DFT results

| crystal | symmetry | system | functional | remark | volume [Å3/atom] | measured |
|---|---|---|---|---|---|---|
| Li2 Nb1 O6 Ta1 | R3 | - | PBE | - | 10.9 | - |
| orthorhombic ZnGeN2 | - | - | AM05 | - | 11.4 | volume = 11.40 Å³/atom (diffraction) |
| Pt1 S1 Se1 | P3m1 | P3m1 ordered phase, 12% dissimilar pairs | PBE+D3(BJ) | - | 19.8 | - |
| Fe2CoPtNi8 | Amm2 | -2.4% uniaxial strain along [001] | EAM (force field) | - | 11.0 | - |
| B4 La1 Mn2 Os2 | P4_2 | - | PBE | - | 12.1 | - |
| Ga1 In2 O6 Y1 | P-6m2 | - | PBE | - | 13.6 | - |
| MgSnSiO5 | Amm2 | +1.6% uniaxial strain along [001] | r2SCAN | - | 11.2 | - |
| O6 Pb1 Sr2 Ti1 | Fm-3m | - | revPBE | - | 14.1 | - |
| Al4 S1 Se1 Te2 | P3m1 | uniaxial strain ∥ [1-100]: +2% | PBE+D3(BJ) | - | 26.8 | - |
| CdZnS2 | P3m1 | -2.4% biaxial strain in the (10-10) plane | revPBE | - | 23.4 | - |
| In5AlP2As4 | Cm | - | TPSS | - | 27.1 | - |
| tetragonal GeO2 | - | ε_biax = -2% in the (001) plane | rigid-ion Morse (force field) | - | 9.2 | unstrained GeO2 (P42/mnm): volume = 9.26 Å³/atom (diffraction) |
| Mo2 N3 Ta1 | P-3m1 | under 1.5 GPa pressure | PBEsol | - | 10.0 | - |
| Co1 Ni1 Si1 | F-43m | - | r2SCAN | doubtful | 12.7 | - |
| Cu2 Mg1 O4 Ti1 | C2/m | ε_biax = +3% in the (100) plane | PBE | - | 12.2 | - |
| ordered Ge0.25Si0.75O2 | P2/m | - | rigid-ion Morse (force field) | - | 8.6 | - |
| BaPtGe | P-6m2 | - | TPSS | - | 26.5 | BaPtGe (P213): volume = 25.59 Å³/atom (diffraction) |
| O3 Ru1 Sr1 | Imma | - | PBE | - | 12.4 | O3 Ru1 Sr1 (Pnma): volume = 12.08 Å³/atom (diffraction) |
| PbVB3O7 | Cmme | - | PBE+U | - | 9.7 | - |
| Ag1 Co2 Cu2 | C2/m | uniaxial strain ∥ [001]: -1% | EAM (force field) | - | 12.9 | - |
| Sr2TiNbO6 | I4/m | -1% uniaxial strain along [100] | r2SCAN | - | 12.5 | - |
| Al1 Ga1 Se3 | C2/m | - | r2SCAN | - | 22.4 | - |
| As4 Li1 Na1 Sn4 | P2/m | ε_biax = -1.6% in the (001) plane | PET-OMAD-S (machine-learned potential) | - | 23.7 | - |
| TiAs | P63/mmc | +2% biaxial strain in the (0001) plane | PET-OMat-S (machine-learned potential) | - | 17.8 | - |
| TaTiSiGe | Pm | - | PBE | - | 15.8 | - |
| Co1 Sn2 | I4/mcm | - | SevenNet-0 (machine-learned potential) | - | 18.6 | volume = 18.42 Å³/atom (diffraction) |
| Ta2Nb2CN3 | I4/mmm | +3% biaxial strain in the (001) plane | PBEsol | - | 11.1 | - |
| ordered In1.5Al0.5O3 | R3 | - | PBE | - | 12.0 | - |
| ordered CdSe0.5Te0.5 | R3m | ε_biax = +1% in the (0001) plane | PET-OMAD-S (machine-learned potential) | - | 31.5 | - |
| Hf1 N2 W1 | P4/mmm | - | SevenNet-l3i5 (machine-learned potential) | - | 11.1 | - |
| ZnCd3Te4 | P-43m | -3.6% uniaxial strain along [110] | PBE | - | 34.4 | - |
| Fe2Ir3B | P4332 | - | PBE | - | 12.7 | - |